Calculated properties

Formula; Symmetry; Case; Functional; Remark; Result; observed
alpha-SnS; -; -; r2SCAN; -; "shear modulus 18 GPa; Young's modulus 44 GPa"; shear modulus = 14.5 GPa (ultrasonic pulse echo), Young's modulus = 39.6 GPa (ultrasonic pulse echo)
KZnN; P63/mmc; (11-22) surface; r2SCAN; -; surface energy 0.31 J/m²; -
orthorhombic Tl₃VSe₄; Pnma; -; HSE06; -; "calculated least direct gap 2.19 eV; calculated band gap with spin-orbit coupling 2.11 eV"; -
NiAs-type PtPb; -; -; r2SCAN; -; volume 22.3 Å³ per atom; volume = 21.49 Å³/atom (diffraction)
YRu2Si2; I4/mmm; -; r2SCAN+rVV10; -; "shear modulus 89 GPa; Young's modulus 227 GPa"; -
tetragonal NaMnInF₆ (111) surface; P4₂nm; -; r2SCAN+U; may be polar; surface energy 0.68 J/m²; -
monoclinic ZnSb₂; P2₁/c; temperature: 900, bands: hse06, carriers: electrons, doping: 19; r2SCAN's bands fitted to HSE06's (with spin-orbit coupling); -; band gap of the bands used, in HSE06 with spin-orbit coupling 0.79 eV; -
monoclinic Cs₂LaGaTe₄; C2/m; -; r2SCAN; -; net moment 0.00 μB per atom; -